crystal, symmetry, system, functional, remark, result, measured
orthorhombic ZnGeN2, Pna21, "(100) surface, 10.9 Å film", PBE, doubtful: it includes the strain energy of another functional's geometry, surface energy 1.59 J/m², -
O3-type sodium chromium disulfide, -, -, AM05, -, largest spin moment on one atom 3.091 μB, "ordered moment = 3 μB (O3-type layered, rhombohedral, for Cr, quoted experimental value)"
O5TaV, P21/m, "(010) surface plane, 5.6 Å thick film", PBEsol, -, mean distance to the nearest neighbour 1.770 Å; distance between the film's outermost nuclei 5.481 Å; shortest distance between two atoms 1.575 Å, -
millerite (nickel monosulfide), R3m, "copper incorporated on the nickel sublattice (Cu_Ni), Cu doping level: 16.7%", PBEsol, -, density of states within about 0.4 eV of the Fermi level 0.581 states/eV per atom, -
SiC, Cm, "(010) surface, 8.4 Å film", PBE, -, surface energy 1.19 J/m², SiC (phase not stated): mean surface energy = 2.8 J/m² (ceramic)
GeSi3Ti2, C2221, "arsenic incorporated on the germanium sublattice (As_Ge), 1 in every 4 substituted", PBEsol, -, lattice constant a 8.267 Å; lattice constant b 8.562 Å; lattice constant c 4.810 Å; mean distance from the doped site to its 14 nearest neighbours 2.851 Å; change in volume per atom -0.119 %, -
Al2MnNi, P4/mmm, "(110) surface plane, 3.9 Å thick film", PBE, -, work function 4.64 eV, -
Al2GaIn3N6, P31m, -, PBE, -, electron effective mass 0.11 electron masses, -
C3InNb4, P63/mmc, "zirconium incorporated on the niobium sublattice (Zr_Nb) (6-fold site), Zr doping level: 12.5%", PBEsol, -, lattice constant a 3.150 Å; lattice constant c 24.87 Å; mean distance from the doped site to its 6 nearest neighbours 2.304 Å; change in volume per atom 1.471 %, -
1T-Nb2CS2, P-3m1, -, PBE+rVV10L, -, density of states within about 0.2 eV of the Fermi level 0.256 states/eV per atom, -
hcp Li, P63/mmc, -, LDA, -, "density of states within about 0.4 eV of the Fermi level 0.475 states/eV per atom; Drude plasma energy (mean over directions) 6.462 eV; Drude plasma energy (in the basal plane) 6.379 eV; Drude plasma energy (along c) 6.623 eV; resistivity times mean free path, ρλ (mean over directions) 9.671 10⁻¹⁶ Ω m²; resistivity times mean free path, ρλ (in the basal plane) 9.804 10⁻¹⁶ Ω m²", "Li (Im-3m): plasma energy = 6.4 eV (Drude fit to optical data), plasma energy = 6.4 eV (by fitting optical data)"
CaCd2Mg2O6Zn, Cm, -, SevenNet-0 (machine-learned potential), -, shear modulus (Hill average) 27.21 GPa; Young's modulus (Hill average) 74.61 GPa; highest zone-centre vibration of the computed cell 547.5 cm⁻¹; Poisson's ratio (Hill average) 0.371; longitudinal speed of sound in a polycrystal 5.440 km/s; transverse speed of sound in a polycrystal 2.466 km/s, -
CrF6Li2, P42/mnm, "(100) surface plane, 9.1 Å thick film", PBEsol, -, magnetic moment 0.22 μB per atom, -
ErLaO3, P3m1, -, PBE, -, volume 15.1 Å³ per atom, ErLaO3 (Pnma): volume = 15.00 Å³/atom (diffraction)
F4MgZn, P-421m, "(100) surface plane, 9.5 Å thick film", PBE, -, calculated smallest direct gap 4.592 eV, -
CuSnO2, P4mm, "sheet, 1 layer", MACE-MPA-0 (machine-learned potential), doubtful: it includes the strain energy of another functional's geometry, formation energy -0.96 eV per atom, -
Al2AsGaP2, P3m1, "(11-20) surface plane, 3.9 Å thick film", PBEsol, -, ionization energy 5.77 eV, -
zirconium titanate, C2/m, "(100) surface plane, 5.1 Å thick film", MACE-MPA-0+D3(BJ) (machine-learned potential), -, surface energy 1.25 J/m², -
Se3TeZn4, R3m, "neutral selenium monovacancy (V_Se) (site 2 of 3), simulation box of 32 atoms", r2SCAN, -, calculated widest gap near the Fermi level 1.209 eV; calculated gap between filled and empty levels 1.209 eV, -
GaIn3P2Sb2, Amm2, -, PBEsol, -, calculated band gap 0.00 eV, -
PdPb2, I4/mcm, "(101) surface, 4.4 Å film", PET-OMat-S (machine-learned potential), -, surface energy 0.47 J/m², -
Hg3SSeTe, P3m1, "(11-20) surface plane, 6.7 Å thick film", PBEsol, -, calculated band gap 0.76 eV, -
CdHgS5Zn3, R3m, -, rev-vdW-DF2, -, hole mass (harmonic mean over directions) 0.332 m_e, -
B2 nickel monoaluminide, -, "(110) surface plane, 10.1 Å thick film", EAM (force field), -, surface energy 1.89 J/m², -
Au2InSn, Pmn21, "(100) surface plane, 8.1 Å thick film", r2SCAN, doubtful: it includes the strain energy of another functional's geometry, surface energy 0.57 J/m², -
cassiterite (stannic oxide), -, "(100) surface plane, 7.2 Å thick film", HSE06@PBE, -, calculated smallest direct gap 3.375 eV, SnO2 (P42/mnm): band gap = 3.5 eV (n-type electrode)
PZT 50/50, Pmm2, "thallium incorporated on the lead sublattice (Tl_Pb), 1 in every 8 substituted", PBEsol, -, lattice constant a 4.003 Å; lattice constant b 7.933 Å; lattice constant c 4.271 Å; mean distance from the doped site to its 8 nearest neighbours 2.747 Å; change in volume per atom -0.174 %, -
CdMg3S8Zn4, Pm, -, PET-OMAD-S+D3(BJ) (machine-learned potential), -, bulk modulus 70 GPa, -
Al2AsP, Pmn21, -, GFN1-xTB (tight binding), -, volume 21.5 Å³ per atom, -
hcp elemental silver, P63/mmc, "(0001) surface plane, 21.1 Å thick film", PBE+D3(BJ), "doubtful: the k-mesh, or the interpolation on it, may be too coarse", work function 4.46 eV, Ag (Fm-3m): work function = 4.3 eV (bulk)
scandium aluminate, R3c, "neutral oxygen monovacancy (V_O), supercell size: 40 atoms, reference: pure elements", LAK, doubtful: it includes the strain energy of another functional's geometry, formation energy 7.10 eV, -
Co3RuSi8, Cmmm, -, PBEsol, -, formation energy -0.51 eV per atom, -